Calculations on Au9Zn2 [C2/m] with MACE-MPA-0 (machine-learned potential) yield a bulk modulus of 123 GPa.
Calculations on NiAgSn6 [P3] with GGA-PBEsol yield a bulk modulus of 64 GPa.
With SevenNet-0 (machine-learned potential), we obtain for InB2NAsP [Pm] a bulk modulus of 103 GPa.
With rVV10, we obtain for Ti3Se2Te4 [P-3m1] a bulk modulus of 36 GPa.
Calculations on BaZnCdGa2 [Imm2] (at the lattice parameters of BaZnInGa2) with r²SCAN yield a bulk modulus of 47 GPa.
With GGA-PBEsol, we obtain for rock-salt GaAs [Fm-3m] a bulk modulus of 83 GPa. Experiment gives GaAs (zincblende, F-43m) a bulk modulus of 75.4 GPa.
With EAM (force field), we obtain for FePt6Pd [P4/mmm] a bulk modulus of 280 GPa.
Calculations on Zr3Pd [Pm-3n] with SevenNet-0 (machine-learned potential) yield a bulk modulus of 119 GPa.
With GGA-PBEsol, we obtain for AgSmS2 [R-3m] a bulk modulus of 72 GPa.
Calculations on V6W [R-3] with PET-OMAD-S (machine-learned potential) yield a bulk modulus of 181 GPa.
Calculations on Hg2Mn2SeTe3 [P3m1] with PET-OMat-S (machine-learned potential) yield a bulk modulus of 36 GPa.
With r²SCAN, we obtain for Nb4MoGe3 [I4/mcm] a bulk modulus of 200 GPa.
With SevenNet-0 (machine-learned potential), we obtain for Li3SbO4 [I4/mmm] a bulk modulus of 77 GPa.
With MACE-MPA-0 (machine-learned potential), we obtain for Y6NbSe12 [R-3] a bulk modulus of 43 GPa.
Calculations on YTiMoIr2 [I-4m2] with PET-OMAD-S (machine-learned potential) yield a bulk modulus of 173 GPa.
With r²SCAN, we obtain for In4Al2SbAs5 [P3m1] a bulk modulus of 59 GPa.
With MACE-MPA-0 (machine-learned potential), we obtain for Mn2Ti3GaS8 [R-3m] (on the lattice of Mn2Cr3GaS8) a bulk modulus of 88 GPa.
With MACE-MPA-0 (machine-learned potential), we obtain for HfCo7 [P-6m2] a bulk modulus of 184 GPa.
Calculations on Ni2MnFe [Pmm2] with MACE-MPA-0 (machine-learned potential) yield a bulk modulus of 153 GPa.
With GGA-PBEsol, we obtain for CdZnS2 [P4/mmm] a bulk modulus of 90 GPa.
With r²SCAN, we obtain for TiPdSi [P63mc] a bulk modulus of 158 GPa.
With vdW-DF3-opt2, we obtain for PbZrN2 [R-3m] a bulk modulus of 154 GPa.
With r²SCAN, we obtain for Mn3Sn [Pm-3n] (at the lattice parameters of V3Sn) a bulk modulus of 134 GPa. When unstrained Mn3Sn (hexagonal kagome, antiferromagnetic, P63/mmc) is measured, the bulk modulus is 64.5 GPa (single crystal, 300 K, resonant ultrasound spectroscopy).
Calculations on Tm2PdPtAs2 [P-4m2] with PET-OMat-S (machine-learned potential) yield a bulk modulus of 105 GPa.
With PET-OMat-S (machine-learned potential), we obtain for TiTaRh5Pt [Pmm2] (on the lattice of TiTaCo5Pt) a bulk modulus of 525 GPa.
With PET-MAD-S 1.6 (machine-learned potential), we obtain for Ga6AlP3As4 [Imm2] a bulk modulus of 69 GPa.
Calculations on Ca2VO3 [Immm] with PET-OMat-S (machine-learned potential) yield a bulk modulus of 115 GPa.
Calculations on Co [Fm-3m] with GGA-PBEsol yield a bulk modulus of 250 GPa. Measurements on it find a bulk modulus of 182 GPa (300 K).
Calculations on Ca2Cu3Ga [R-3m] with HSE yield a bulk modulus of 57 GPa.
Calculations on Sr2PtAuZn12 [I4/mmm] with GGA-PBEsol yield a bulk modulus of 69 GPa.
Calculations on Ti4WN5 [I4/mmm] with MACE-MPA-0 (machine-learned potential) yield a bulk modulus of 270 GPa.
Calculations on Ni3PdPt4Ga4 [Cm] with SevenNet-l3i5 (machine-learned potential) yield a bulk modulus of 157 GPa.